## hafnium orthosilicate (Fmmm, No. 69), uniaxial strain ε = -2.4% along [010]
r²SCAN results
average volume per atom: 23.2 Å³ per atom
experimental value: unstrained HfSiO4 (I41/amd): volume = 10.73 Å³/atom (diffraction)

## hafnium zirconium titanium oxide HfZr₂TiO₈ (I4̄2m, No. 121), uniaxial strain ε = +0.8% along [001]
PET-MAD-S 1.6 (machine-learned potential) results
average volume per atom: 11.1 Å³ per atom

## NbCrCSi (P4/mmm)
GGA-PBE results
formation energy per atom: 0.21 eV atom⁻¹

## Bi4 P2 Se1 Te5 (P3m1, No. 156), +1% (101̄0) biaxial strain
GGA-PBEsol results
strain energy Es: 1.392 meV/atom
⟨σ∥⟩ (tension positive): 0.761 GPa

## sodium magnesium aluminum oxide NaMgAlO₃ (C2/c, No. 15)
r²SCAN results
average volume per atom: 11.3 Å³ per atom

## ordered Sn₀.₅Ge₀.₁Si₀.₄ (Imm2, No. 44), -1% (001) biaxial strain
HSE06@PBE results
calculated Eg (direct): 1.339 eV

## Se1 Te1 (F4̄3m, No. 216)
revPBE+D3(BJ) results
formation energy per atom: 0.60 eV atom⁻¹

## O8 Si2 Sn1 Ti1 (Immm, No. 71)
SevenNet-0 (machine-learned potential) results
G_VRH: 127.7 GPa
E_Hill: 323.6 GPa

## Bi1 Ge1 S4 Sb1 (R3m, No. 160), +2% (0001) biaxial strain
rev-vdW-DF2 results
average volume per atom: 24.2 Å³ per atom

## intermetallic NbW₂Mo (Pmmm, No. 47), -0.5% (001) biaxial strain
PW91 results
density of states within about 0.2 eV of the Fermi energy: 0.439 states/eV per atom
average vF: 7.464 10⁵ m/s

## ordered Ga₀.₅Al₀.₅N (P3m1, No. 156), -2.4% (112̄0) biaxial strain
GGA-PBE results
remark: without LO-TO splitting
ω_max(Γ): 782 cm⁻¹

## Ag2AuAl (P3m1), at 2.5 GPa
BLYP results
average volume per atom: 18.4 Å³ per atom

## rock-salt indium(III) antimonide
GGA-PBE results
average volume per atom: 28.9 Å³ per atom
experimental value: InSb (F-43m): volume = 33.85 Å³/atom (diffraction)

## Bi5 Sb1 Se4 Te5 (Cm, No. 8)
DFT-LDA results
remark: doubtful: it includes the strain energy of another functional's geometry
formation energy per atom: -0.24 eV atom⁻¹

## strontium titanium tin oxide Sr₃Ti₂SnO₉ (P3̄m1, No. 164)
MACE-MPA-0 (machine-learned potential) results
average volume per atom: 12.7 Å³ per atom

## Sc3InO6 (R3)
mBJ results
CBM effective mass: 2.48 m₀

## yttrium monoaluminate (Imma, No. 74), under 9 GPa
DFT-LDA results
lattice parameter a: 5.077 Å
b-axis lattice constant: 7.217 Å
unit-cell edge length c: 5.153 Å
volumetric mass density: 5.765 g/cm3
mean NN distance: 1.914 Å
average Y-site bond length (12 nearest neighbors): 2.570 Å
experimental value: YAlO3 (orthorhombic perovskite, Pnma) at ambient pressure: density = 5.35 g/cm³

## ordered Ga₀.₅Al₀.₅P (Pmc2₁, No. 26), uniaxial strain ∥ [001]: +2.4%, transverse dimensions constant
GFN1-xTB (tight binding) results
strain energy Es: 5.418 meV/atom
stress along the uniaxial loading direction (positive for tension): 3.232 GPa

## strontium magnesium platinum oxide Sr₃MgPtO₆ (R3̄c, No. 167), uniaxial strain ε = -0.8% along [11̄00]
PET-OMat-S (machine-learned potential) results
average volume per atom: 13.9 Å³ per atom
experimental value: unstrained Sr3MgPtO6 (R-3c): volume = 13.56 Å³/atom (293 K, diffraction)

## lanthanum lead hafnium oxide La₂PbHfO₆ (R3̄, No. 148), under 1.5 GPa
r²SCAN results
volumetric strain: -1.569 %

## Cd3 Mg1 S3 Se1 (Pm, No. 6)
GGA-PBE results
hole conductivity effective mass (directional harmonic mean): 0.391 m₀

## calcium lead niobium oxide CaPbNb₂O₆ (Amm2, No. 38)
GGA-PBEsol results
density of states within about 0.2 eV of the Fermi energy: 0.324 states/eV per atom
energy per atom referenced to the P4mm structure: -11.33 meV/atom

## ordered Sc₀.₆In₀.₄N (I4/mmm, No. 139), -3% (001) biaxial strain
PET-OMat-S (machine-learned potential) results
remark: without LO-TO splitting
ω_max(Γ): 570 cm⁻¹

## Ge2 N2 O1 (Cmc2₁, No. 36)
GGA-PBE results
average volume per atom: 14.3 Å³ per atom
experimental value: volume = 13.68 Å³/atom (diffraction)

## cubic perovskite lead metastannate (Pm3̄m, No. 221)
GGA-PBEsol results
average volume per atom: 13.5 Å³ per atom
experimental value: PbSnO3 (Fd-3m): volume = 15.39 Å³/atom (diffraction)

## F1 H1 Zn1 (F4̄3m, No. 216)
r²SCAN results
calculated VBM–CBM gap: 2.66 eV

## Cu6 S1 Te5 (Pmm2, No. 25)
PBE+D3(BJ) results
formation energy per atom: -0.02 eV atom⁻¹

## B-tantalum(V) oxide, +2.25% (010) biaxial strain
r²SCAN results
lattice parameter a: 13.14 Å
b-axis lattice constant: 4.781 Å
unit-cell edge length c: 5.662 Å
volumetric mass density: 8.495 g/cm3
mean NN distance: 1.902 Å
shortest O–X distance (X in the first shell): 1.848 Å
experimental value: Ta2O5 (C2/c): a = 12.785, b = 4.854, c = 5.528 Å (X-ray powder diffraction, on the paper's own axes); unstrained Ta2O5 (phase not stated): density = 8.2 g/cm³ (given as specific gravity)

## SnPtSe4, sheet
RPBE results
E_vac − E_CBM: 4.49 eV

## intermetallic TiNiAl₄ (Amm2, No. 38)
GGA-PBEsol results
density of states within about 0.2 eV of the Fermi energy: 0.545 states/eV per atom

## Ag1 As1 Se2 (R3̄m, No. 166), under 0.5 GPa
GGA-PBEsol results
average volume per atom: 20.4 Å³ per atom
experimental value: Ag1 As1 Se2 (R-3m) at ambient pressure: volume = 22.54 Å³/atom (diffraction)

## PbAl7 (R-3m)
r²SCAN results
Fermi-level density of states: 0.355 states/eV per atom